Simulation summary

Calculations on C3H3N7Se3 [P-1] with HSE06+D3(BJ) (remark: doubtful: it includes the strain energy of another functional's geometry) yield a formation energy of 0.38 eV/atom.
Calculations on SnTe [Pnma] with rMS-RPBEl (remark: doubtful: the gap is so narrow that the bands may be crossed or inverted) yield a theoretical smallest direct gap of 0.566 eV. Measurements on SnTe (Fm-3m) find a band gap of 0.18 eV.
Calculations on LaCoGeN [P4/nmm] with MACE-MPA-0 (machine-learned potential) yield a formation energy of -0.84 eV/atom.
With GFN1-xTB (tight binding), we obtain for gamma-trititanium pentoxide (ε_[100] = -1.2%, uniaxial) a density of states within about 0.4 eV of the Fermi level of 1.373 states/eV per atom, an energy relative to the unstrained cell of 0.688 meV/atom and a uniaxial stress, positive in tension of -2.007 GPa.
Calculations on Sb2RuFeO6 [Cm] with PBEsol yield a density of states within about 0.2 eV of the Fermi level of 0.661 states/eV per atom, a spin polarisation near the Fermi level of -35.04 % and a largest spin moment on one atom of 3.669 μB.
With rVV10, we obtain for C4H20B4Cl2N2O6 [P-1] (+0.8% uniaxial strain along [010]) (remark: doubtful) a hole mass (harmonic mean over directions) of 6.582 m_e.
With PBEsol, we obtain for ThSi2-type YSi2 [I41/amd] (+1.2% biaxial strain in the (001) plane) a density of states within about 0.2 eV of the Fermi level of 0.441 states/eV per atom, an energy relative to the unstrained cell of 1.180 meV/atom and a mean in-plane stress, positive in tension of 1.067 GPa.
Calculations on C14H14N4O4 [P-1] with optB86b-vdW yield a theoretical band gap of 1.59 eV.
With PBEsol, we obtain for LiHfCoGe [F-43m] a theoretical smallest direct gap of 1.910 eV.
Calculations on V15Cr [Cmmm] with PET-OMat-S (machine-learned potential) yield a lowest optical phonon at the zone centre (negative if imaginary) of 87.69 cm⁻¹.
With rev-vdW-DF2, we obtain for ordered Hf0.5Zr0.5S1.25Se0.75 [Pm] a hole mass (harmonic mean over directions) of 0.258 m_e.
Calculations on ordered In0.8Al0.2P0.8Sb0.2 [Imm2] (at a pressure of 1 GPa) with r2SCAN (remark: doubtful) yield a hole mass (harmonic mean over directions) of 0.198 m_e.
Calculations on RhSn2 [Pnma] with BEEF-vdW yield a density of states within about 0.4 eV of the Fermi level of 0.482 states/eV per atom.
With SevenNet-l3i5 (machine-learned potential), we obtain for CaPb2O5 [C2/c] a formation energy of -1.33 eV/atom.
With PET-MAD-S 1.6 (machine-learned potential), we obtain for TaNb2Mo3 [P2/m] ((001) plane strained biaxially by -1.5%, remaining dimensions unchanged) an energy relative to the unstrained cell of 8.118 meV/atom and a mean in-plane stress, positive in tension of -5.240 GPa.
Calculations on tantalum [Pm-3n] with MACE-MPA-0 (machine-learned potential) yield a volume of 18.7 Å³/atom. In the lab, Ta (P-421m) shows a volume of 18.44 Å³/atom (295 K, diffraction).
With r2SCAN, we obtain for BaNiO2 [P3121] (parallel (FM) spin order) a largest spin moment on one atom of 1.459 μB.
Calculations on ordered Mg0.25Cd0.25Hg0.5Se [P3m1] (ordered, space group P3m1, 30% unlike pairs) with PET-OMat-S (machine-learned potential) yield a shear modulus (Hill average) of 14.93 GPa, a Young's modulus (Hill average) of 40.17 GPa, an elastic constant C11 of 64.72 GPa, an elastic constant C12 of 36.42 GPa, an elastic constant C13 of 29.32 GPa and an elastic constant C33 of 69.60 GPa.
Calculations on K3GaP2 [C2/c] with LMBJ (remark: doubtful) yield a hole mass (harmonic mean over directions) of 3.211 m_e.
Calculations on C20H14MnS10 [P-1] with LDA+U yield a net magnetic moment of 0.11 μB/atom.
With PET-OMat-S (machine-learned potential), we obtain for Cr3Ge [Fm-3m] ((111) in-plane biaxial strain of +1%) a volume of 13.0 Å³/atom.
With PBEsol, we obtain for SbP3 [R3] a volume of 21.5 Å³/atom.
With HSE06+D3, we obtain for carbon diselenide [Pa-3] an energy relative to the P42/mnm structure of -9.27 meV/atom.
With PBEsol, we obtain for TaMo2W3Al2 [C2] (-1.5% biaxial strain in the (001) plane) a volume of 15.1 Å³/atom.